Computed values

DFT-HSE06 gives Pb$_{3}$Ti$_{4}$Y$_{4}$Ge in I4mm, no. 107 a magnetic moment of 0.22 μB per atom.
DFT-PBEsol predicts that ZnInGaSe3Te in P1 has a reciprocal of the direction-averaged inverse hole effective mass of 0.231 m0, a Voigt–Reuss–Hill shear modulus of 19.93 GPa, a Young's modulus (Voigt–Reuss–Hill average) of 50.33 GPa, a Voigt-Reuss-Hill Poisson ratio ν$_{VRH}$ of 0.263 and a polycrystalline longitudinal elastic wave velocity v$_{l}$ of 3.377 km/s.
MACE-MPA-0 (machine-learned potential) gives NbBa$_{2}$O$_{4}$ in I4/mmm, no. 139 a volume per atom of 17.0 Å³/atom.
DFT-PBEsol gives Hf4C2SbTe in P-6m2 a bulk modulus B of 156 GPa.
SevenNet-l3i5 (machine-learned potential) predicts that Ni$_{6}$Ru$_{3}$W$_{2}$Mo in C2/m, no. 12 has a Voigt–Reuss–Hill shear modulus of 75.90 GPa, a Young's modulus (Voigt–Reuss–Hill average) of 206.5 GPa, a frequency of the highest optical mode at Γ in the computed cell of 257.3 cm-1, a ΔH$_{mix}$ relative to WRuNi$_{2}$ (P4/mmm) and MoRuNi$_{2}$ (P4/mmm) of 0.551 meV/atom, a Voigt-Reuss-Hill Poisson ratio ν$_{VRH}$ of 0.360 and a polycrystalline longitudinal elastic wave velocity v$_{l}$ of 5.367 km/s.
MACE-MPA-0 (machine-learned potential) predicts that Nb$_{4}$N$_{5}$ in I4/m, no. 87 (under uniaxial strain of +1.5% in the [100] direction) has a volume per atom of 11.5 Å³/atom. In the lab, unstrained Nb4N5 (I4/m) shows a volume of 11.28 Å³/atom (diffraction).
PET-OMat-S (machine-learned potential) gives Ni$_{3}$Mg$_{2}$Si Laves phase a volume per atom of 13.2 Å³/atom.
DFT-PBEsol gives wurtzite indium nitride a volume per atom of 15.5 Å³/atom. As measured, it has a volume of 15.39 Å³/atom (diffraction).
DFT-r2SCAN gives Rh$_{2}$Cd in Fd-3m, no. 227 a volume per atom of 16.2 Å³/atom.
optB86b-vdW predicts that Fr2TiCl6 in Fm-3m has a calculated energy gap of 2.20 eV.
DFT-r2SCAN predicts that InCdCa$_{2}$ in P4/mmm, no. 123 has an ab-plane ρ × λ of 12.61 10⁻¹⁶ Ω m² and a ρ$_{0}$ × λ (∥ c) of 17.70 10⁻¹⁶ Ω m².
DFT-PBEsol predicts that MoZn$_{3}$O$_{6}$ in R3, no. 146 has a volume per atom of 10.7 Å³/atom.
PET-OMat-S (machine-learned potential) gives Ti2Si3C5 in Imm2 a lowest optical phonon frequency at Γ (imaginary shown as negative) of 156.4 cm-1.
DFT-HSE06 predicts that ScGaCO in R-3m (on the lattice of ScAlCO) has a calculated energy gap of 1.44 eV.
DFT-HSE06 gives K2PbSTe in P21/m (+2.4% shear strain between [100] and [010]) a calculated smallest valence-to-conduction band gap at the same k-point of 1.911 eV.
DFT-r2SCAN predicts that YAuSe2 in R-3m (remark: without LO-TO splitting) has a maximum zone-center phonon frequency (no LO-TO splitting) of 254 cm-1.
DFT-r2SCAN gives ZnBe$_{3}$Se$_{4}$ in P-43m, no. 215 (P = 5 GPa) a volume per atom of 17.5 Å³/atom.
DFT (LDA) gives In$_{3}$Sc$_{4}$N$_{7}$ in R3m, no. 160 a conduction-band effective mass of 0.49 m0.
DFT-HSE06 gives AlB2-type VB2 in P6/mmm (+3% uniaxial strain along [0001], other dimensions held) a lowest optical phonon frequency at Γ (imaginary shown as negative) of 464.1 cm-1.
GW (G₀W₀@r2SCAN) predicts that Hg$_{3}$PbTeSe$_{3}$ in Cm, no. 8 (using the CdHg$_{3}$TeSe$_{3}$ cell parameters) has a calculated smallest valence-to-conduction band gap at the same k-point of 1.649 eV.
DFT-r2SCAN gives LaC$_{3}$O$_{6}$H$_{3}$ in R3m, no. 160 a lowest optical phonon frequency at Γ (imaginary shown as negative) of 113.0 cm-1, an average ε$_{∞}$ of 2.908, a long-wavelength refractive index n$_{∞}$ averaged over polarisation directions of 1.705 and a Δn (n$_{e}$ − n$_{o}$) of -0.018.
DFT-r2SCAN predicts that Al5BN6 in P31m (remark: without LO-TO splitting) has a maximum zone-center phonon frequency (no LO-TO splitting) of 823 cm-1.
DFT-PBEsol predicts that ZnPd$_{6}$Y in P4/mmm, no. 123 has a density of states within about 0.2 eV of the Fermi energy of 0.961 states/eV per atom, a Voigt–Reuss–Hill shear modulus of 48.62 GPa, a Young's modulus (Voigt–Reuss–Hill average) of 132.5 GPa, a C$_{11}$ of 195.0 GPa, a C$_{12}$ of 136.5 GPa and a C$_{13}$ of 147.9 GPa.
r2SCAN+SOC gives PtTa$_{7}$ in I4/mmm, no. 139 a volume per atom of 17.5 Å³/atom.
DFT-r2SCAN predicts that Sn$_{5}$S$_{2}$SeTe$_{2}$ in C2/m, no. 12 (remark: without LO-TO splitting) has a maximum zone-center phonon frequency (no LO-TO splitting) of 173 cm-1.
DFT (LDA) gives GaNi$_{2}$Ta in P4/mmm, no. 123 a calculated energy gap of 0.00 eV.
DFT-r2SCAN gives ordered Mg$_{0.75}$Hg$_{0.25}$Te in P-43m, no. 215 an E$_{form}$ of -0.83 eV per atom.
DFT-HSE06 predicts that SnRhRuTi in F-43m, no. 216 has a calculated energy gap of 0.00 eV.
DFT-r2SCAN gives Pb$_{2}$Si$_{2}$CGe$_{3}$ in Cm, no. 8 an E$_{form}$ of 0.40 eV per atom.
HSEsol+SOC gives BiRuLa$_{3}$ in R3m, no. 160 a calculated energy gap of 0.00 eV.
MACE-MPA-0 (machine-learned potential) predicts that TaSc$_{2}$LiO$_{6}$ in P2$_{1}$/c, no. 14 has an E$_{form}$ of -3.22 eV per atom.
DFT-PBEsol gives GaLaSe$_{2}$ in P2$_{1}$, no. 4 (biaxial ε$_{∥}$ = +3%, (001) plane) a strain energy of 15.77 meV/atom and a mean in-plane normal stress in the tension-positive convention of 3.362 GPa.